R8 Si, +1% biaxial strain in the (0001) plane, other dimensions held; PBEsol; lowest optical-branch frequency at the BZ center (negative for an imaginary mode): 125.3 cm-1
YAlN2 [R-3m]; PBEsol; lowest optical-branch frequency at the BZ center (negative for an imaginary mode): 168.2 cm-1
Al$_2$S$_3$ [R-3], on the lattice of Cr2S3; CHGNet 0.3.0 (machine-learned potential); lowest optical-branch frequency at the BZ center (negative for an imaginary mode): 29.36 cm-1
PtCoNiSi6 [I4mm]; MACE-MPA-0 (machine-learned potential); lowest optical-branch frequency at the BZ center (negative for an imaginary mode): 58.57 cm-1
Sn$_2$GeMgO$_4$, two-dimensional structure; MACE-MPA-0 (machine-learned potential); lowest optical-branch frequency at the BZ center (negative for an imaginary mode): -88.21 cm-1
BiSbS$_3$, two-dimensional structure, on the lattice of BiSbSe3; PBE; lowest optical-branch frequency at the BZ center (negative for an imaginary mode): 35.59 cm-1
La2NAs [P3m1]; PET-OMat-S (machine-learned potential); lowest optical-branch frequency at the BZ center (negative for an imaginary mode): 39.57 cm-1
Ta$_6$PtAl [Pm-3]; PET-OMAD-S (machine-learned potential); lowest optical-branch frequency at the BZ center (negative for an imaginary mode): 95.01 cm-1
Ag$_2$PdSnO$_4$ [I-4m2]; SevenNet-l3i5 (machine-learned potential); lowest optical-branch frequency at the BZ center (negative for an imaginary mode): -66.44 cm-1
GaAl$_3$N$_4$ [P-4m2]; BLYP; lowest optical-branch frequency at the BZ center (negative for an imaginary mode): 183.0 cm-1
InBAs$_2$ [P-4m2], +1.5% biaxial strain in the (001) plane; PBE; lowest optical-branch frequency at the BZ center (negative for an imaginary mode): 76.52 cm-1
cubic BAs, +1.12% shear strain between [110] and [001]; PBEsol; lowest optical-branch frequency at the BZ center (negative for an imaginary mode): 686.5 cm-1; average ε$_∞$: 9.879; orientationally averaged refractive index in the long-wavelength limit: 3.143 [observed: unstrained BAs (F-43m): refractive index = 3.02 (single crystal, at 778 nm, Brewster angle)]